When M'-type YTaO₄ is calculated with PBE0@PBE, the calculated Eg is 6.67 eV. Experiment gives it an optical gap of 5.1 eV (at an unstated temperature, from absorption and luminescence, on a powder).